{"formula": "W3GaC", "sg": "No. 221", "xc": "PBEsol", "density of states N(E) averaged over approximately EF ± 0.2 eV [states/eV per atom]": 0.532, "GH [GPa]": 114.5, "VRH-averaged elastic modulus E [GPa]": 302.1, "elastic tensor component C11 [GPa]": 559.6, "elastic tensor component C12 [GPa]": 139.4, "elastic tensor component C44 [GPa]": 74.34}
{"formula": "CrMoN2", "sg": "No. 156", "case": "shear strain of +2.25% between the [11-20] and [0001] directions", "xc": "PBE", "remark": "doubtful", "density of states N(E) averaged over approximately EF ± 0.2 eV [states/eV per atom]": 0.580, "E_strained − E_unstrained [meV atom⁻¹]": 2.961, "shear stress [GPa]": 4.582}
{"formula": "TiMoRe2", "sg": "No. 225", "xc": "r2SCAN", "density of states N(E) averaged over approximately EF ± 0.2 eV [states/eV per atom]": 0.318, "average Fermi velocity [10⁵ m/s]": 4.337}
{"formula": "In5PSb4", "sg": "R3m", "case": "-2.25% uniaxial strain along [0001], other dimensions held", "xc": "PBE", "remark": "doubtful", "density of states N(E) averaged over approximately EF ± 0.2 eV [states/eV per atom]": 0.047}
{"formula": "Cr3RuAs4", "sg": "No. 10", "xc": "PBEsol", "density of states N(E) averaged over approximately EF ± 0.2 eV [states/eV per atom]": 0.623, "spin polarisation in the vicinity of the Fermi level [%]": 10.77, "largest on-site spin moment [Bohr magnetons]": 2.602}
{"formula": "PbSn", "sg": "No. 216", "xc": "PBEsol+SOC", "density of states N(E) averaged over approximately EF ± 0.2 eV [states/eV per atom]": 0.183, "average Fermi velocity [10⁵ m/s]": 7.522}
{"formula": "HfWCN", "sg": "No. 160", "xc": "vdW-DF-cx", "density of states N(E) averaged over approximately EF ± 0.2 eV [states/eV per atom]": 0.309, "average Fermi velocity [10⁵ m/s]": 6.404}
{"formula": "TaPb2CGe2", "sg": "P3m1", "case": "at 1 GPa", "xc": "PBEsol", "density of states N(E) averaged over approximately EF ± 0.2 eV [states/eV per atom]": 0.463}
{"formula": "NiTeSe", "sg": "P3m1", "xc": "PBE+D3(BJ)", "density of states N(E) averaged over approximately EF ± 0.2 eV [states/eV per atom]": 0.478, "average Fermi velocity [10⁵ m/s]": 5.611}
{"formula": "Pb2Mo3C3Sn2", "sg": "P3m1", "xc": "vdW-DF-cx", "density of states N(E) averaged over approximately EF ± 0.2 eV [states/eV per atom]": 0.492}
{"formula": "HfCrN2", "sg": "No. 156", "case": "constrained to the HfWN2 lattice", "xc": "PBE", "density of states N(E) averaged over approximately EF ± 0.2 eV [states/eV per atom]": 0.716, "average Fermi velocity [10⁵ m/s]": 2.627, "spin polarisation in the vicinity of the Fermi level [%]": -39.68, "largest on-site spin moment [Bohr magnetons]": 2.726}
{"formula": "Ca2LiGe", "sg": "No. 216", "xc": "r2SCAN", "density of states N(E) averaged over approximately EF ± 0.2 eV [states/eV per atom]": 0.609}
{"formula": "GeSSe", "sg": "No. 156", "case": "uniaxial [11-20] strain of -2%", "xc": "r2SCAN+rVV10", "density of states N(E) averaged over approximately EF ± 0.2 eV [states/eV per atom]": 0.165}
{"formula": "Fe2As", "sg": "P4/nmm", "case": "spins ferromagnetic", "xc": "PBE", "density of states N(E) averaged over approximately EF ± 0.2 eV [states/eV per atom]": 0.979, "spin polarisation in the vicinity of the Fermi level [%]": -73.87, "largest on-site spin moment [Bohr magnetons]": 2.187, "expt.": "Fe2As (P4/nmm): ordered moment 2.05 μB (for Fe, 290 K, Fe II site)"}
{"formula": "bcc elemental rubidium", "xc": "r2SCAN", "density of states N(E) averaged over approximately EF ± 0.2 eV [states/eV per atom]": 0.820, "average Fermi velocity [10⁵ m/s]": 8.241, "GH [GPa]": 1.00, "VRH-averaged elastic modulus E [GPa]": 2.67, "elastic tensor component C11 [GPa]": 3.16, "elastic tensor component C12 [GPa]": 2.40, "expt.": "shear modulus 0.91 GPa (bcc, 298 K), Young's modulus 2.35 GPa (bcc, 298 K), C11 2.96 GPa (cubic, single crystal, 170 K), C12 2.5 GPa (bcc, 298 K)"}
{"formula": "VTiO4", "sg": "No. 65", "xc": "revPBE", "density of states N(E) averaged over approximately EF ± 0.2 eV [states/eV per atom]": 0.486, "spin polarisation in the vicinity of the Fermi level [%]": 99.96, "largest on-site spin moment [Bohr magnetons]": 0.951}
{"formula": "Ag3Cu2NiSn2", "sg": "No. 38", "case": "(010) plane strained biaxially by -2.25%, remaining dimensions unchanged", "xc": "r2SCAN", "density of states N(E) averaged over approximately EF ± 0.2 eV [states/eV per atom]": 0.376}
{"formula": "HfMoCN", "sg": "P3m1", "case": "+3% biaxial strain in the (0001) plane", "xc": "PBEsol", "density of states N(E) averaged over approximately EF ± 0.2 eV [states/eV per atom]": 0.490, "average Fermi velocity [10⁵ m/s]": 3.836, "E_strained − E_unstrained [meV atom⁻¹]": 35.44, "mean in-plane stress σ∥ (positive = tensile) [GPa]": 16.36}
{"formula": "AuGaSTe", "sg": "No. 69", "case": "P = 1 GPa", "xc": "PBEsol", "density of states N(E) averaged over approximately EF ± 0.2 eV [states/eV per atom]": 0.595}
{"formula": "SnCdTeSe", "sg": "No. 1", "case": "constrained to the SnGeTeSe lattice", "xc": "PBE", "density of states N(E) averaged over approximately EF ± 0.2 eV [states/eV per atom]": 0.215}
{"formula": "PdCuSn8", "sg": "No. 21", "case": "constrained to the PdAuSn8 lattice", "xc": "revPBE", "density of states N(E) averaged over approximately EF ± 0.2 eV [states/eV per atom]": 0.438}
{"formula": "ordered FeS0.5Se0.5", "sg": "No. 99", "xc": "r2SCAN", "density of states N(E) averaged over approximately EF ± 0.2 eV [states/eV per atom]": 0.573, "average Fermi velocity [10⁵ m/s]": 2.918}
{"formula": "alpha-Sn", "sg": "Fd-3m", "xc": "PBEsol+SOC", "density of states N(E) averaged over approximately EF ± 0.2 eV [states/eV per atom]": 0.074}
{"formula": "Ti2NBr", "sg": "No. 25", "case": "+1.5% isotropic strain within the (001) plane", "xc": "rev-vdW-DF2", "density of states N(E) averaged over approximately EF ± 0.2 eV [states/eV per atom]": 0.557, "average Fermi velocity [10⁵ m/s]": 2.158}
{"formula": "Li2MgCd", "sg": "Fm-3m", "xc": "PBEsol", "density of states N(E) averaged over approximately EF ± 0.2 eV [states/eV per atom]": 0.342, "average Fermi velocity [10⁵ m/s]": 9.994}
{"formula": "CaCdO2", "sg": "P4/mmm", "xc": "PBE+U", "density of states N(E) averaged over approximately EF ± 0.2 eV [states/eV per atom]": 0.091}
{"formula": "RhPtAl2", "sg": "C2/m", "xc": "PBEsol", "density of states N(E) averaged over approximately EF ± 0.2 eV [states/eV per atom]": 0.570, "average Fermi velocity [10⁵ m/s]": 5.209, "GH [GPa]": 69.29, "VRH-averaged elastic modulus E [GPa]": 185.1, "ν_VRH": 0.336, "longitudinal sound velocity vl (polycrystalline) [km/s]": 5.224}
{"formula": "FeTaS4", "sg": "No. 187", "xc": "PBEsol", "density of states N(E) averaged over approximately EF ± 0.2 eV [states/eV per atom]": 0.643, "spin polarisation in the vicinity of the Fermi level [%]": -14.88, "largest on-site spin moment [Bohr magnetons]": 1.419}
{"formula": "MnAu2Al", "sg": "Fm-3m", "xc": "rSCAN", "density of states N(E) averaged over approximately EF ± 0.2 eV [states/eV per atom]": 0.355, "average Fermi velocity [10⁵ m/s]": 9.180, "spin polarisation in the vicinity of the Fermi level [%]": -32.55, "largest on-site spin moment [Bohr magnetons]": 4.055}
{"formula": "CuAl4", "sg": "I4/mmm", "xc": "PBEsol", "density of states N(E) averaged over approximately EF ± 0.2 eV [states/eV per atom]": 0.338}
{"formula": "Co", "sg": "Fm-3m", "xc": "LDA", "density of states N(E) averaged over approximately EF ± 0.2 eV [states/eV per atom]": 1.108, "average Fermi velocity [10⁵ m/s]": 3.839, "spin polarisation in the vicinity of the Fermi level [%]": -71.54, "GH [GPa]": 132.9, "VRH-averaged elastic modulus E [GPa]": 343.3, "elastic tensor component C11 [GPa]": 382.0, "expt.": "Young's modulus 199.7 GPa (β (fcc), 298 K), C11 225 GPa (298 K); Co (P63/mmc): shear modulus 80 GPa (298 K)"}
{"formula": "VSn2S6", "case": "two-dimensional structure, biaxial in-plane strain ε = +2%", "xc": "PBEsol", "remark": "doubtful", "density of states N(E) averaged over approximately EF ± 0.2 eV [states/eV per atom]": 0.396}